{"compound": "tetragonal CeMnSi", "space_group": "P4/nmm", "system": "Ga_Si center, sublattice concentration 1/8", "method": "DFT-PBEsol", "density of states within about 0.4 eV of the Fermi level [states/eV per atom]": 1.982}
{"compound": "orthorhombic CdHg2Se2Te(100) surface", "space_group": "Cmc21", "system": "d_slab = 13.2 Å", "method": "DFT-PBEsol", "electron affinity [eV]": 4.65}
{"compound": "tetragonal TiCuGeSi", "space_group": "P4/nmm", "method": "BEEF-vdW", "density of states within about 0.2 eV of the Fermi level [states/eV per atom]": 0.515}
{"compound": "tetragonal IrCo5Ni(100) surface", "space_group": "I4mm", "system": "d_slab = 5.1 Å", "method": "hybrid DFT (HSE06)", "remark": "doubtful: the cells may differ in a second way, such as a distortion that only some of them made, so their differences needn't come from the stated change", "work function [eV]": 4.48}
{"compound": "tetragonal Ru2NiCuAl2", "space_group": "P4mm", "system": "V_Al (q = 0) center (14-fold site), simulation box of 24 atoms", "method": "HSEsol", "density of states within about 0.4 eV of the Fermi level [states/eV per atom]": 0.653}
{"compound": "trigonal BaMgAu", "space_group": "P31m", "system": "Mg_i (q = 0) center, simulation box of 27 atoms", "method": "DFT (r2SCAN)", "largest shift of a host atom [Å]": 0.922}
{"compound": "YMn2Ge2", "space_group": "Fmmm", "method": "DFT-PBEsol", "calculated band gap [eV]": 0.00}
{"compound": "tetragonal Pd12CuSb3", "space_group": "P4/mmm", "system": "Cu_Sb (q = 0) center (site 1 of 2), simulation box of 32 atoms", "method": "r2SCAN+SOC", "density of states within about 0.4 eV of the Fermi level [states/eV per atom]": 0.710}
{"compound": "tetragonal HfTiNi2Cu2In2", "space_group": "P-4m2", "system": "Tl_In center (site 1 of 2), sublattice concentration 1/8", "method": "DFT (LDA)", "density of states within about 0.4 eV of the Fermi level [states/eV per atom]": 0.485}
{"compound": "tetragonal AgGa6", "space_group": "P4/mmm", "system": "V_Ga (q = 0) center (12-fold site), simulation box of 28 atoms", "method": "hybrid DFT (HSE06)", "density of states within about 0.4 eV of the Fermi level [states/eV per atom]": 0.330}
{"compound": "rhombohedral Ti3Mo3Al2(10-10) surface", "space_group": "R32", "system": "d_slab = 8.1 Å", "method": "DFT (r2SCAN)", "work function [eV]": 3.96}
{"compound": "tetragonal Ta6CrRu(100) surface", "space_group": "I4/mmm", "system": "d_slab = 6.7 Å", "method": "DFT (r2SCAN)", "mean distance to the nearest neighbour [Å]": 2.687, "distance between the film's outermost nuclei [Å]": 4.512, "shortest distance between two atoms [Å]": 2.595}
{"compound": "ε-GaSe", "system": "Mg_Se center (site 2 of 2), sublattice concentration 1/16", "method": "optB88-vdW", "calculated widest gap near the Fermi level [eV]": 0.294, "calculated gap between filled and empty levels [eV]": 0.000, "observed": "undoped GaSe (P-6m2): band gap 2.03 eV (300 K, quoted from Bube 1960)"}
{"compound": "Ba2Pd4AuGe3", "space_group": "P-4m2", "system": "Cu substituting for Au, 1 in 4", "method": "DFT (r2SCAN)", "lattice constant a [Å]": 4.558, "lattice constant c [Å]": 10.23, "mean distance from the doped site to its 4 nearest neighbours [Å]": 2.572, "change in volume per atom [%]": -0.800}
{"compound": "orthorhombic Au3In4Sb2(010) surface", "space_group": "Immm", "system": "d_slab = 9.4 Å", "method": "hybrid DFT (HSE06)", "remark": "doubtful: it includes the strain energy of another functional's geometry", "surface energy [J/m2]": 0.43}
{"compound": "tetragonal Ti4TaAl5", "space_group": "P4/mmm", "system": "Pb_Al center (site 2 of 3), sublattice concentration 1/20", "method": "r2SCAN+SOC", "remark": "doubtful: it includes the strain energy of another functional's geometry", "substitution energy [eV]": 1.71}
{"compound": "monoclinic ordered Sn0.5Ge0.1875Si0.3125", "space_group": "Pm", "method": "r2SCAN+rVV10", "density of states within about 0.4 eV of the Fermi level [states/eV per atom]": 0.093}
{"compound": "TaWS2Se2", "space_group": "Cm", "system": "sheet, 2 layers", "method": "r2SCAN+D3(BJ)", "mean distance to the nearest neighbour [Å]": 2.463, "height between the outermost atoms [Å]": 9.498, "mean spacing of the layers [Å]": 6.261}
{"compound": "tetragonal Ca4SnP(101) surface", "space_group": "P4/mmm", "system": "d_slab = 16.4 Å", "method": "DFT (r2SCAN)", "mean distance to the nearest neighbour [Å]": 3.041, "distance between the film's outermost nuclei [Å]": 14.69, "shortest distance between two atoms [Å]": 2.954}
{"compound": "MgPtIn", "system": "(110) film, about 11 Å thick", "method": "HISS+SOC", "remark": "doubtful", "work function [eV]": 4.07}
{"compound": "YMnAl3", "space_group": "Pm-3m", "method": "PET-OMat-S (machine-learned potential)", "shear modulus (Hill average) [GPa]": 43.32, "Young's modulus (Hill average) [GPa]": 110.3, "elastic constant C11 [GPa]": 236.9, "elastic constant C12 [GPa]": 2.76, "elastic constant C44 [GPa]": 18.91, "Poisson's ratio (Hill average)": 0.273}
{"compound": "Sc3AgIn2", "space_group": "P-3m1", "method": "HSEsol", "density of states within about 0.4 eV of the Fermi level [states/eV per atom]": 0.527}
{"compound": "tetragonal ZnGa2Se4", "space_group": "P-42m", "method": "DFT (r2SCAN)", "lattice constant a [Å]": 5.463, "lattice constant c [Å]": 5.628}
{"compound": "cubic YbPt3", "space_group": "Pm-3m", "method": "DFT-PBEsol", "Poisson's ratio (Hill average)": 0.323, "longitudinal speed of sound in a polycrystal [km/s]": 3.941, "transverse speed of sound in a polycrystal [km/s]": 2.014, "elastic Debye temperature [K]": 264.1}